Computed values

With HSE06 hybrid DFT, we obtain for orthorhombic indium orthovanadate (Cmcm, orthorhombic) a B0 of 90 GPa. Experiment gives it a bulk modulus of 69 GPa (CrVO4-type).
With DFT (PBEsol), we obtain for tetragonal TbCuAs2 (P4/nmm, tetragonal) (biaxially strained by +0.75% in the (001) plane) a unit-cell edge length a of 3.911 angstrom, a cell parameter along the c axis of 9.449 angstrom, a crystal density of 8.557 g/cc, a nearest-neighbor distance averaged over all atoms of 2.661 angstrom, a shortest Tb nearest-neighbour distance of 2.923 angstrom and a d_max from Tb to its first coordination shell of 3.148 angstrom. In the lab, unstrained TbCuAs2 (P4/nmm) shows a = 3.901 Å (powder X-ray diffraction).
With PET-MAD-S 1.6 (machine-learned potential), we obtain for orthorhombic ZnGa2Po4 (Aem2, orthorhombic) an isotropic shear modulus μ (Hill approximation) of 16.91 GPa, a VRH Young's modulus of 43.00 GPa, a frequency of the highest optical mode at Γ in the computed cell of 201.8 cm^-1, a ΔE relative to the I-4 configuration of 5.133 meV/atom, a Poisson's ratio (Voigt–Reuss–Hill average) of 0.271 and a polycrystalline P-wave velocity of 2.685 km s⁻¹.
With r2SCAN meta-GGA, we obtain for rhombohedral CsCrTe2 (R3m, rhombohedral) a conduction-band effective mass of 0.35 m₀.
With r2SCAN meta-GGA, we obtain for rhombohedral Al7P6Sb (R3m, rhombohedral) a crystal density of 2.724 g/cc, a nearest-neighbor distance averaged over all atoms of 2.385 angstrom, a unit-cell edge length a of 3.935 angstrom, a cell parameter along the c axis of 67.73 angstrom and a mean distance between the aluminum site and the 4 closest atoms of 2.415 angstrom.
Calculations on triclinic niobium(V) iodide (P-1, triclinic) (pressure: 2 GPa) with r²SCAN+D3(BJ) yield a unit-cell edge length a of 6.791 angstrom, a lattice constant b of 7.384 angstrom, a cell parameter along the c axis of 10.06 angstrom, a crystal density of 5.756 g/cc, a nearest-neighbor distance averaged over all atoms of 2.703 angstrom and a shortest Nb nearest-neighbour distance of 2.634 angstrom. In the lab, NbI5 (P-1) shows a = 7.591, b = 10.322, c = 6.977 Å (X-ray diffraction, on the paper's own axes). In the lab, NbI5 (phase not stated) at ambient pressure shows a density of 5.32 g/cm³.
With r2SCAN meta-GGA, we obtain for a 2D slab of ScGeBiTe4 (in-plane strain: +3%, biaxial) (remark: doubtful) an IP of 6.11 eV.
Calculations on orthorhombic In7P3As3Sb (Imm2, orthorhombic) with MACE-MPA-0 (machine-learned potential) yield an enthalpy of formation of -0.21 eV/atom.
With SevenNet-0 (machine-learned potential), we obtain for tetragonal CaLaFe4Ge4 (P4/mmm, tetragonal) an isotropic shear modulus μ (Hill approximation) of 22.73 GPa, a VRH Young's modulus of 58.75 GPa, an elastic modulus C11 of 96.47 GPa, an elastic modulus C12 of 49.84 GPa, an elastic modulus C13 of 36.45 GPa and an elastic modulus C33 of 41.59 GPa.
Calculations on tetragonal ordered Sr0.5Ca0.5FeO2 (I4/mmm, tetragonal) with PBEsol+DMFT yield a largest persistent d-electron local moment in the paramagnet of 3.783 Bohr magnetons and a largest instantaneous d-electron local moment of 3.830 Bohr magnetons.
With rev-vdW-DF2, we obtain for monoclinic tetrafluorosilane (C2/c, monoclinic) (remark: doubtful) an orientationally averaged effective hole mass (harmonic average) of 7.137 m₀.
Calculations on monoclinic PbMgSe2 (C2/m, monoclinic) with HSE06 hybrid DFT yield a calculated bandgap of 1.22 eV.